Calculated properties

- CoBC (space group #187), P = 3 GPa: WC net moment 0.53 μB per atom
- CrNbTe4, isolated sheet, isotropic in-plane strain of +4%: PBE net moment 0.43 μB per atom
- lithium hydroxide (LiOH) (space group #129), (001) biaxial strain, ε = -1%: r2SCAN+D3(BJ) strain normal to the (001) plane 1.113 %
- Lu4Mn13C4 (space group #65): PBE energy of formation 0.01 eV per atom
- Ta5NbC2N4 (space group #8): PET-OMat-S (machine-learned potential) bulk modulus 292 GPa
- InGaS2, sheet: HSE03 (remark: doubtful) electron affinity 3.97 eV
- thallium bismuth sulfide (TlBiS2) (space group #166): SevenNet-l3i5 (machine-learned potential) volume 27.8 Å³ per atom [lab value: volume 26.59 Å³/atom (295 K, diffraction)]
- Ga2ScInN4 (space group #160): PBE theoretical smallest direct gap 1.554 eV